DFT results

compound & space group & system & method & remark & result & expt. \\
\hline
cubic tantalum & No. 229 & - & PBE+SOC & - & density of states within about 0.2 eV of the Fermi energy 1.403 states/eV per atom; average Fermi velocity 5.721 10⁵ m/s & - \\
monoclinic manganese(II) chloride & No. 12 & [010]–[100] shear strain: +3% & LDA & - & maximum spin magnetic moment on a single atom 4.258 μB; total energy per atom referenced to zero strain 1.264 meV per atom; stress in shear 0.658 GPa & - \\
YTe & Fm-3m & on the lattice of LaTe & PBEsol+SOC & - & density of states within about 0.2 eV of the Fermi energy 0.736 states/eV per atom; average Fermi velocity 6.333 10⁵ m/s & - \\
Zn2VAsO7 & C2/m & C2/m order with 100% unlike pairs & PET-OMat-S (machine-learned potential) & - & transverse wave speed cT in a polycrystalline solid 2.617 km s⁻¹; ΘD (elastic) 378.5 K & - \\
tetragonal La₃Ta₂N₃O₄ & No. 119 & under uniaxial strain of -2.25% in the [110] direction & PET-OMat-S (machine-learned potential) & - & total energy per atom referenced to zero strain 3.142 meV per atom; σ_uniaxial (tensile > 0) -3.160 GPa & - \\
rhombohedral HZO & No. 166 & - & SevenNet-0+D3(BJ) (machine-learned potential) & - & average volume per atom 11 Å³ per atom & - \\
hexagonal GeSi₂C₃ & No. 186 & - & PBEsol & - & Voigt–Reuss–Hill shear modulus 174.0 GPa; VRH-averaged elastic modulus E 408.9 GPa; elastic constant C11 464.0 GPa; elastic constant C12 108.2 GPa; elastic constant C13 55.48 GPa & - \\
wurtzite cadmium telluride & - & - & PBE+D3 & - & average volume per atom 34 Å³ per atom & CdTe (F-43m): volume 34.01 Å³/atom (diffraction) \\
trigonal Ga₄TeSe₃ & No. 156 & under uniaxial strain of +2.4% in the [11-20] direction & vdW-DF-cx & doubtful: the gap is so narrow that the bands may be inverted & electron effective mass m* 0.07 mₑ & - \\
orthorhombic Sc₂AlN₃ & No. 71 & - & PBE & doubtful & electron effective mass m* 0.32 mₑ & - \\
L10 NiFe & P4/mmm & at 6 GPa & PBEsol & - & minimum optical phonon frequency ω_min at the Γ point (imaginary modes negative) 221.5 cm^-1 & - \\
pyrite-type MgTe2 & Pa-3 & -1.5% biaxial strain in the (111) plane & HSE06@PBE & - & calculated band-gap energy 1.6 eV & - \\
orthorhombic HfWNi₂ & No. 47 & - & PBE & - & formation enthalpy -0.1 eV atom⁻¹ & - \\
tungsten ditelluride & - & ultrathin sheet, uniaxially strained in-plane by -1.6%, normal to a shortest lattice vector & PBEsol & - & calculated band-gap energy 1.2 eV & - \\
trigonal YScInN₃ & No. 156 & - & PET-MAD-S 1.6 (machine-learned potential) & - & minimum optical phonon frequency ω_min at the Γ point (imaginary modes negative) 112.1 cm^-1 & - \\
monoclinic LuAlTa₂Se₈ & No. 8 & - & PBE & - & directionally averaged hole effective mass (harmonic mean) 0.534 mₑ & - \\